DFT results

Crystal, Symmetry, Case, Functional, Result, experiment
GeSi11, R3, "In substituting for Ge, 1 in 4", DFT-r2SCAN, lattice constant a 6.676 Å; lattice constant c 19.14 Å; mean distance from the doped site to its 4 nearest neighbours 2.532 Å; change in volume per atom 0.920 %, -
UReB4, Cmmm, "Hf substituting for U, 1 in 4", DFT-r2SCAN, lattice constant a 7.273 Å; lattice constant b 9.290 Å; lattice constant c 3.563 Å; mean distance from the doped site to its 18 nearest neighbours 2.764 Å; change in volume per atom -1.420 %, -
Fe6PtPdNi4, P4mm, "silver at the nickel position (site 1 of 4), dopant: Ag, 12.5%", DFT-PBEsol, lattice constant a 2.576 Å; lattice constant c 21.64 Å; mean distance from the doped site to its 12 nearest neighbours 2.612 Å; change in volume per atom 2.243 %, -
Ca2AgAl7, P-4m2, "Li substituting for Ag, 1 in 4", DFT-r2SCAN, lattice constant a 4.266 Å; lattice constant c 11.43 Å; mean distance from the doped site to its 4 nearest neighbours 2.653 Å; change in volume per atom 0.321 %, -
MgRh2Pt, P4/mmm, "palladium at the rhodium position, 1 out of 16", DFT-r2SCAN, lattice constant a 3.873 Å; lattice constant c 3.880 Å; mean distance from the doped site to its 12 nearest neighbours 2.754 Å; change in volume per atom 0.258 %, -
Cs2RbNbOF5, I4mm, -, DFT-r2SCAN, lattice constant a 6.674 Å; lattice constant c 9.358 Å; density 4.424 g/cm³; mean distance to the nearest neighbour 2.310 Å; shortest distance between two atoms 1.781 Å, -
U2Rh2In, P4/mbm, -, DFT-PBEsol, lattice constant a 7.540 Å; lattice constant c 3.478 Å, a = 7.553 Å (X-ray diffraction)
CdZn3S4, P-4m2, "indium at the zinc position (site 1 of 2), 1 out of 12", DFT-r2SCAN, lattice constant a 3.918 Å; lattice constant c 11.20 Å; mean distance from the doped site to its 4 nearest neighbours 2.581 Å; change in volume per atom 2.835 %, -